{"compound": "Mg2CdZnTe4", "space_group": "Amm2", "method": "AM05", "calculated widest gap near the Fermi level [eV]": 1.374, "calculated gap between filled and empty levels [eV]": 1.374}
{"compound": "trigonal MgCd5S6", "space_group": "#156", "system": "neutral antisite Cd on the Mg sublattice, cell size N_atoms = 48", "method": "r2SCAN+D4", "calculated widest gap near the Fermi level [eV]": 1.834, "calculated gap between filled and empty levels [eV]": 1.834}
{"compound": "rhombohedral Sn3PO4F3", "space_group": "#146", "system": "As on the P site, substituted fraction x = 1/4", "experimental value": "Sn3PO4F3 (R3): optical gap 4.31 eV (at room temperature, by diffuse reflectance, on a powder)", "method": "HSE03", "calculated widest gap near the Fermi level [eV]": 4.658, "calculated gap between filled and empty levels [eV]": 4.658}
{"compound": "tetradymite-type Sb2SeTe2", "space_group": "#166", "experimental value": "band gap 0.34 eV (296 K, optical transmission)", "method": "HSE06+D3(BJ)", "calculated widest gap near the Fermi level [eV]": 0.465, "calculated gap between filled and empty levels [eV]": 0.465}
{"compound": "rock-salt potassium hydride", "system": "Cs on the K site, substituted fraction x = 1/16", "method": "PBE0@PBE", "calculated widest gap near the Fermi level [eV]": 4.921, "calculated gap between filled and empty levels [eV]": 4.921}
{"compound": "triclinic PtSi4P4", "space_group": "#1", "system": "As on the P site (site 3 of 4), 12.5% As doping", "method": "HSE06", "calculated widest gap near the Fermi level [eV]": 0.395, "calculated gap between filled and empty levels [eV]": 0.395}
{"compound": "hexagonal Bi2Ge3O9", "space_group": "#176", "system": "C on the O site (next to 1 Ge), substituted fraction x = 1/18", "method": "LDA", "calculated widest gap near the Fermi level [eV]": 0.998, "calculated gap between filled and empty levels [eV]": 0.998}
{"compound": "tetragonal Cs3GeF7", "space_group": "#127", "system": "neutral Cs vacancy (6-fold site), cell size N_atoms = 44", "method": "HSE06", "calculated widest gap near the Fermi level [eV]": 6.950, "calculated gap between filled and empty levels [eV]": 0.132, "net spin moment of the cell [μB]": 1, "largest spin moment on one atom [μB]": 0.421}
{"compound": "Sc4C3", "space_group": "I-43d", "system": "Se substituting for C, 1 in 12", "method": "HSE06", "calculated widest gap near the Fermi level [eV]": 0.795, "calculated gap between filled and empty levels [eV]": 0.000}
{"compound": "monoclinic ordered AlP0.125As0.625Sb0.25", "space_group": "#8", "system": "neutral antisite As on the Al sublattice (site 8 of 8), cell size N_atoms = 48", "method": "LDA", "calculated widest gap near the Fermi level [eV]": 0.348, "calculated gap between filled and empty levels [eV]": 0.348}
{"compound": "tetragonal Ga2S2Te", "space_group": "#109", "system": "Br on the S site, substituted fraction x = 1/12", "method": "HSE06", "calculated widest gap near the Fermi level [eV]": 2.372, "calculated gap between filled and empty levels [eV]": 0.000}
{"compound": "tetragonal K2NiBr5", "space_group": "#107", "method": "PBEsol", "calculated widest gap near the Fermi level [eV]": 0.209, "calculated gap between filled and empty levels [eV]": 0.209}
{"compound": "orthorhombic Zr3Ge3N8", "space_group": "#44", "method": "HSE06", "calculated widest gap near the Fermi level [eV]": 1.838, "calculated gap between filled and empty levels [eV]": 1.838}
{"compound": "Ga3Al5As8", "space_group": "Cm", "method": "LDA", "calculated widest gap near the Fermi level [eV]": 0.919, "calculated gap between filled and empty levels [eV]": 0.919}
{"compound": "ordered Sb2S0.5Te2.5", "system": "neutral Te vacancy (site 5 of 5) in a sheet, cell size N_atoms = 20", "method": "PBEsol", "calculated widest gap near the Fermi level [eV]": 0.260, "calculated gap between filled and empty levels [eV]": 0.260}
{"compound": "monoclinic BaThP2O8", "space_group": "#15", "system": "Sn on the P site, substituted fraction x = 1/8", "method": "HSE06", "calculated widest gap near the Fermi level [eV]": 3.653, "calculated gap between filled and empty levels [eV]": 2.364, "net spin moment of the cell [μB]": 1, "largest spin moment on one atom [μB]": 0.827}
{"compound": "LiAlP2S6", "system": "Pb on the P site in a sheet, substituted fraction x = 1/8", "method": "optB88-vdW", "calculated widest gap near the Fermi level [eV]": 1.674, "calculated gap between filled and empty levels [eV]": 0.137}
{"compound": "monoclinic SnGe6STe6", "space_group": "#8", "system": "neutral interstitial O atom, cell size N_atoms = 42", "method": "sX-LDA", "calculated widest gap near the Fermi level [eV]": 0.512, "calculated gap between filled and empty levels [eV]": 0.000}
{"compound": "tetragonal Ta2VO6", "space_group": "#136", "system": "S on the O site (site 2 of 2), substituted fraction x = 1/24", "method": "HSE06", "remark": "not the ground state", "calculated widest gap near the Fermi level [eV]": 1.406, "calculated gap between filled and empty levels [eV]": 1.406, "net spin moment of the cell [μB]": 12, "largest spin moment on one atom [μB]": 2.386}
{"compound": "orthorhombic ordered Cd0.75Hg0.25Se0.5Te0.5", "space_group": "#35", "system": "S on the Te site, substituted fraction x = 1/8", "method": "HSE06", "calculated widest gap near the Fermi level [eV]": 0.908, "calculated gap between filled and empty levels [eV]": 0.908}
{"compound": "rhombohedral BaB2VO6", "space_group": "#148", "system": "Al on the B site, substituted fraction x = 1/8", "method": "r2SCAN", "calculated widest gap near the Fermi level [eV]": 1.200, "calculated gap between filled and empty levels [eV]": 0.466}
{"compound": "monoclinic Pb7S2Se2Te3", "space_group": "#12", "system": "neutral Te vacancy (site 2 of 2), cell size N_atoms = 42", "method": "vdW-DF-cx", "calculated widest gap near the Fermi level [eV]": 0.316, "calculated gap between filled and empty levels [eV]": 0.316}
{"compound": "rhombohedral dialuminum trisulfide", "space_group": "#148", "system": "neutral interstitial Li atom, cell size N_atoms = 70", "experimental value": "undoped Al2S3 (α, P61): band gap 4.1 eV (300 K)", "method": "HSE06", "calculated widest gap near the Fermi level [eV]": 3.062, "calculated gap between filled and empty levels [eV]": 0.000}
{"compound": "tetragonal ordered PbSe0.5Te0.5", "space_group": "#123", "experimental value": "PbSe0.5Te0.5 (alloy, Fm-3m): band gap 0.3 eV (300 K, optical gap)", "method": "LAK", "calculated widest gap near the Fermi level [eV]": 0.827, "calculated gap between filled and empty levels [eV]": 0.827}
{"compound": "triclinic ordered Mg0.125Zn0.875Se0.25Te0.75", "space_group": "#1", "method": "GW (G₀W₀@r2SCAN)", "calculated widest gap near the Fermi level [eV]": 2.329, "calculated gap between filled and empty levels [eV]": 2.329}
{"compound": "chalcopyrite copper aluminium disulphide", "system": "In on the Cu site, substituted fraction x = 1/8", "experimental value": "undoped CuAlS2 (chalcopyrite, I-42d): band gap 3.49 eV (direct)", "method": "HSE06", "calculated widest gap near the Fermi level [eV]": 1.435, "calculated gap between filled and empty levels [eV]": 1.435}
{"compound": "tetragonal Mg4Ac8Ni4O23N", "space_group": "#99", "method": "HSE06", "calculated widest gap near the Fermi level [eV]": 1.169, "largest spin moment on one atom [μB]": 0.700}
{"compound": "Cd3Hg2Se5", "space_group": "Cm", "system": "Te substituting for Se (site 3 of 5), 1 in 15", "method": "HSE06", "calculated widest gap near the Fermi level [eV]": 0.746, "calculated gap between filled and empty levels [eV]": 0.746}
{"compound": "orthorhombic bismuth vanadium tetraoxide", "space_group": "#52", "system": "Mo on the vanadium site, substituted fraction x = 1/8", "method": "HSE06", "calculated widest gap near the Fermi level [eV]": 2.035, "calculated gap between filled and empty levels [eV]": 0.656, "net spin moment of the cell [μB]": 1, "largest spin moment on one atom [μB]": 0.425}
{"compound": "rhombohedral LiAg2BiCl6", "space_group": "#146", "method": "DSH", "calculated widest gap near the Fermi level [eV]": 5.297, "calculated gap between filled and empty levels [eV]": 5.297}
{"compound": "orthorhombic ScSCl", "space_group": "#59", "system": "Ga on the Sc site, substituted fraction x = 1/8", "method": "HSE06+D3(BJ)", "calculated widest gap near the Fermi level [eV]": 2.699, "calculated gap between filled and empty levels [eV]": 2.699}
{"compound": "orthorhombic magnesium orthovanadate", "space_group": "#64", "system": "Ag on the Mg site (site 2 of 2), substituted fraction x = 1/6", "experimental value": "undoped Mg3V2O8 (Cmce): optical gap 3.85 eV (fundamental absorption boundary, optical absorption)", "method": "HSE06", "calculated widest gap near the Fermi level [eV]": 2.076, "calculated gap between filled and empty levels [eV]": 1.831, "net spin moment of the cell [μB]": 1, "largest spin moment on one atom [μB]": 0.535}